MACE-MPA-0+D3(BJ) (machine-learned potential) predicts that SnZrSi2O8 (P3m1) has a wavenumber of the lowest-lying optical phonon at the Brillouin zone centre (negative if imaginary) of -216.0 cm⁻¹.

PET-MAD-S 1.6 (machine-learned potential) gives In2AlP2Sb (I-4m2) an incompressibility of 61 GPa.

SevenNet-l3i5 (machine-learned potential) predicts that Be2ZnF6 (C222) has a volume per atom of 15 A^3/atom.

DFT-PBE gives Ti3W2VN6 (Amm2) (at 2 GPa) a volume per atom of 10 A^3/atom.

r2SCAN+D3(BJ) gives CdSnO2 (P4mm) (at 1 GPa) a lattice parameter a of 3.872 Å, a cell length c of 4.333 Å, a calculated density of 6.727 g/cm^3, an average nearest-neighbour interatomic distance of 2.179 Å, a d_min(Sn–first shell) of 2.161 Å and a longest Sn bond length in the first coordination shell of 2.161 Å.

DFT (LDA) gives ordered ZnS0.5Se0.5 (R-3m) a calculated density of 6.047 g/cm^3, an average nearest-neighbour interatomic distance of 2.530 Å, a lattice parameter a of 3.594 Å, a cell length c of 17.80 Å and a ⟨d⟩ from the Zn site to its 6 NNs of 2.552 Å.

PET-MAD-S 1.6 (machine-learned potential) predicts that Ag3Bi2AsSe6 (P-3m1) has an elastic stiffness c44 of 19.61 GPa, a polycrystalline Poisson's ratio ν (Hill average) of 0.350, a longitudinal sound velocity v_l (polycrystalline) of 3.401 km s⁻¹, an aggregate shear-wave velocity V_S of 1.632 km s⁻¹ and a Debye temperature derived from elastic moduli of 190.1 K.

DFT-PBE predicts that Mn4Co8AlSi3 (R-3m) has a maximum atom-resolved spin moment of 2.940 μB.

PET-OMat-S (machine-learned potential) gives NiAs-type TiSb (+2% uniaxial strain along [0001]) a volume per atom of 22 A^3/atom. Measurements on unstrained TiSb (P63/mmc) find a volume of 22.91 Å³/atom (diffraction).

PBE+U gives Rb2NiAs2O7 (P21212) a volume per atom of 18 A^3/atom.

DFT-PBEsol predicts that Fe5Co4Pd (P4/m) (-1.6% uniaxial strain along [110]) has a volume per atom of 11 A^3/atom.

DFT (LDA) predicts that ordered Mg0.5Zn0.5O (Pmn21) has a formation energy of -2.2 eV atom⁻¹.